Simulation summary

the inverse Heusler Mn2CoGa (110) surface (film 6.0 angstroms in thickness) was studied in PBEsol+DMFT, where its calculated band gap equals 0.00 eV. When bulk Mn2CoGa (F-43m) is measured, the band gap is 0 eV (metallic, no gap).
Within PBEsol, Ag incorporated on the Mg sublattice (AgMg) in trigonal SrMgAl4 (No. 164) (1 in every 9 substituted) (remark: doubtful) is found to have a density of states within about 0.4 eV of the Fermi level of 0.492 states/eV per atom.
The neutral W self-interstitial (W_i) in tetragonal Ti2W2N3 (No. 139) (35-site supercell) was studied in r²SCAN, where its largest shift of a host atom equals 0.624 Å.
Hf4GeC2Bi (P-6m2) was studied in PBEsol, where its density of states within about 0.4 eV of the Fermi level equals 0.400 states/eV per atom.
Within HISS, the monoclinic FeIr2Ni8 (110) surface (No. 12) (film 3.4 angstroms in thickness) is found to have a calculated band gap of 0.00 eV.
Within PBEsol, tetragonal CrPt5As (No. 123) is found to have a density of states within about 0.4 eV of the Fermi level of 0.765 states/eV per atom, a spin polarisation near the Fermi level of 67.95 % and a largest spin moment on one atom of 2.941 μB.
Neutral antisite Sn on the As sublattice (SnAs) in hexagonal Y10Sn3As3 (No. 189) (vs. pure elements, 32 atoms/cell) was studied in LDA (remark: doubtful: it includes the strain energy of another functional's geometry), where its formation energy equals 0.62 eV.
Within r2SCAN+rVV10, Fe incorporated on the In sublattice (FeIn) in hexagonal Sc2InSe (No. 194) (1 in every 8 substituted) is found to have a density of states within about 0.4 eV of the Fermi level of 0.531 states/eV per atom, a spin polarisation near the Fermi level of 1.14 %, a net spin moment of the cell of 0.427 μB and a largest spin moment on one atom of 2.707 μB.
tetragonal Au4Cu (No. 139) was studied in MACE-MPA-0 (machine-learned potential), where its bulk modulus equals 133 GPa.
Within MACE-MPA-0+D3(BJ) (machine-learned potential), a sheet of SnZrBr6 (C2/m) (1 layer) is found to have a formation energy of -1.37 eV per atom.
Within SOGGA, the orthorhombic MgInBr3 (010) surface (No. 62) (film 7.8 angstroms in thickness) (remark: doubtful: it includes the strain energy of another functional's geometry) is found to have a surface energy of 0.20 J/m².
Within HSE06, the orthorhombic Sc6IrCo5 (010) surface (No. 65) (film 13.1 angstroms in thickness) (remark: doubtful) is found to have a spin polarisation near the Fermi level of 19.24 %.
Within HSEsol, a neutral missing O atom (VO) (next to 1 Ta and 1 Ti) in trigonal Sr3Ta2TiO9 (No. 164) (30-site supercell) is found to have a density of states within about 0.4 eV of the Fermi level of 0.264 states/eV per atom.
Within HLE16, monoclinic CuAlSSe (No. 9) is found to have a hole mass (harmonic mean over directions) of 0.919 m_e.
Within r²SCAN, the (110) surface of TiMnRhCo (F-43m) (4.2 Å film) (remark: doubtful) is found to have a work function of 4.33 eV.
A neutral missing Au atom (VAu) (site 2 of 2) in orthorhombic Ba2Au3Cu (No. 69) (vs. pure elements, 36 atoms/cell) was studied in r²SCAN, where its formation energy equals 1.33 eV.
Within r²SCAN, Zr substituting for V in TaV2C2 (R-3m) (1 in 14) is found to have a lattice constant a of 3.039 Å, a lattice constant c of 21.23 Å, a mean distance from the doped site to its 3 nearest neighbours of 2.198 Å and a change in volume per atom of 2.246 %.
Within PBEsol, Sb substituting for Si in CaAlSi (I41md) (1 in 10) is found to have a substitution energy of -0.07 eV.
Within PBEsol+DMFT, CoPt4Cu5 (P-1) is found to have a calculated band gap of 0.00 eV.
Within r²SCAN, a neutral Nb vacancy in half-Heusler NbIrGe (F-43m) (24-atom cell) (remark: doubtful) is found to have a net spin moment of the cell of 0.333 μB and a largest spin moment on one atom of 0.057 μB.
Ba2Cd2P2BrCl (Pm) was studied in rev-vdW-DF2, where its volume equals 30.1 Å³ per atom.
Within TM, triclinic Nb5S2 (No. 2) is found to have a density of states within about 0.4 eV of the Fermi level of 0.713 states/eV per atom.
monoclinic InGa4AlSb6 (No. 6) was studied in HSE12s, where its calculated widest gap near the Fermi level equals 0.788 eV and its calculated gap between filled and empty levels equals 0.788 eV.
Within PET-MAD-S 1.6 (machine-learned potential), a freestanding sheet of tetragonal Pd5BiSe2 (No. 139) (thickness 1 layer) (remark: doubtful: it includes the strain energy of another functional's geometry) is found to have a formation energy of -0.24 eV per atom.